DFT results

## Ti<sub>2</sub>SiGe(010) slab (space group P-6m2), 3.5 Å film
PBEsol results
remark: doubtful
density of states within about 0.2 eV of the Fermi level: 0.472 states/eV per atom

## 1T-CrTe<sub>2</sub>, free-standing 2D crystal, 1 layer
MACE-MPA-0 (machine-learned potential) results
remark: doubtful: it includes the strain energy of another functional's geometry
formation energy: -0.2 eV per atom

## Rb2SbCl6, (111) film, about 12 Å thick, with Cs for the outermost Rb
r2SCAN+D3(BJ) results
density of states within about 0.2 eV of the Fermi level: 0.378 states/eV per atom

## paraelectric CsH<sub>2</sub>PO<sub>4</sub>, neutral hydrogen vacancy (1-fold site), 32-atom cell
MS2 results
net spin moment of the cell: 1 μB
largest spin moment on one atom: 0.532 μB

## HfSn3O8 (space group Pmmm)
r²SCAN results
calculated widest gap near the Fermi level: 2.356 eV
calculated gap between filled and empty levels: 2.356 eV

## MoW<sub>3</sub> (space group Immm)
PBEsol results
lattice constant a: 3.147 Å
lattice constant b: 4.456 Å
lattice constant c: 8.900 Å
density: 17.23 g/cm³
mean distance to the nearest neighbour: 2.725 Å
shortest distance between two atoms: 2.725 Å

## TiSiO4 (space group Cmmm), (010) surface, 15.6 Å film
PBE+U results
electron affinity: 6.0 eV

## TaTe<sub>4</sub> (space group P4/mcc)
LDA results
volume: 28 Å³ per atom
experimental value: TaTe4 (P4cc): volume = 28.89 Å³/atom (diffraction)

## CoIr(11-20) slab (space group R-3m), 9.2 Å film
PBE results
density of states within about 0.2 eV of the Fermi level: 1.427 states/eV per atom
spin polarisation near the Fermi level: -13.20 %
largest spin moment on one atom: 1.783 μB

## α′-InAg<sub>3</sub>
PBEsol results
density of states within about 0.2 eV of the Fermi level: 0.290 states/eV per atom
mean Fermi velocity: 12.65 10⁵ m/s

## Al<sub>2</sub>Ru<sub>3</sub>Y (space group P6/mmm), bismuth at the aluminum position, 1 in 12
PBE results
remark: doubtful: the average over energy may be far from the value at the Fermi level itself, and can even change the other way
density of states within about 0.4 eV of the Fermi level: 1.106 states/eV per atom

## ferroelectric NaNO<sub>2</sub>(110) slab, 12.1 Å film
PBE results
surface energy: 0.1 J/m²

## willemite-II Si<sub>3</sub>N<sub>4</sub> (space group I-43d)
PBE results
calculated widest gap near the Fermi level: 4.065 eV
calculated gap between filled and empty levels: 4.065 eV
experimental value: Si3N4 (amorphous): band gap = 5.0 eV (298 K)

## TiSiGe (space group Fdd2)
PBEsol results
volume: 15 Å³ per atom

## Fe<sub>2</sub>O<sub>3</sub>(0001) slab (space group R-3c), 8.9 Å film
PBE results
remark: doubtful
density of states within about 0.2 eV of the Fermi level: 0.888 states/eV per atom
spin polarisation near the Fermi level: -70.54 %

## MoSSe (space group Cm)
rev-vdW-DF2 results
hole mass (harmonic mean over directions): 0.896 m_e

## Hf3Nb5C5N3 (space group Amm2)
PBEsol results
remark: doubtful: it includes the strain energy of another functional's geometry
formation energy: -1.1 eV per atom

## CaI<sub>2</sub>(001) slab (space group Pnnm), 11.4 Å film
LDA results
ionization energy: 5.9 eV

## Zn<sub>4</sub>CdSSe<sub>4</sub> (space group Cm), neutral native selenium interstitial, 30-atom cell
PBEsol results
largest shift of a host atom: 1.214 Å

## In<sub>3</sub>AsSb<sub>2</sub>(010) slab (space group Imm2), 20.7 Å film
r²SCAN results
calculated smallest direct gap: 0.409 eV

## γ-HMnO2 (space group P21/c), N substituting for O (3-fold site), 1 in 16
PBEsol results
remark: doubtful
calculated widest gap near the Fermi level: 0.280 eV

## Cr2ICl2Br3, sheet
r²SCAN results
largest spin moment on one atom: 3.047 μB

## wolframite TaInO<sub>4</sub>, neutral tantalum vacancy, 24-atom cell
rSCAN results
calculated widest gap near the Fermi level: 2.455 eV
calculated gap between filled and empty levels: 0.020 eV

## Mo<sub>4</sub>Se<sub>3</sub>Te<sub>5</sub> (space group Pm), indium at the molybdenum position (site 4 of 4), 25% In
r2SCAN+rVV10 results
density of states within about 0.4 eV of the Fermi level: 0.450 states/eV per atom

## monoclinic GaInO<sub>3</sub>
PBEsol results
calculated band gap: 1.7 eV
experimental value: band gap = 3.3 eV (β-Ga2O3 type, approximate)

## Al<sub>2</sub>ScLaO<sub>6</sub> (space group Imm2), neutral scandium vacancy, 40-atom cell, from the pure elements
PET-OMat-S+D3(BJ) (machine-learned potential) results
formation energy: 11.8 eV

## PbSnBa<sub>4</sub>O<sub>8</sub> (space group Cmmm)
r2SCAN+D3(BJ) results
formation energy: -2.5 eV per atom

## YBiO<sub>3</sub>(11-20) slab (space group P3m1), 3.8 Å film
PBE results
surface energy: 0.4 J/m²

## cubic ZrOS(001) slab, 5.7 Å film
PBEsol results
mean distance to the nearest neighbour: 2.112 Å
distance between the film's outermost nuclei: 4.307 Å
shortest distance between two atoms: 1.903 Å

## InScN<sub>2</sub>, (010)-oriented film, about 9 Å thick, with Y for the outermost Sc
LDA (VWN) results
calculated smallest direct gap: 2.003 eV

## AlCuAg (space group Imm2), cadmium at the aluminum position, 20% Cd
PBEsol results
lattice constant a: 3.110 Å
lattice constant b: 3.170 Å
lattice constant c: 8.834 Å
mean distance from the doped site to its 14 nearest neighbours: 2.877 Å
change in volume per atom: 2.750 %

## Al<sub>4</sub>Ag<sub>2</sub>MoTi (space group P4/mmm), tungsten at the molybdenum position, 1 in 4
MACE-MPA-0 (machine-learned potential) results
substitution energy: 0.9 eV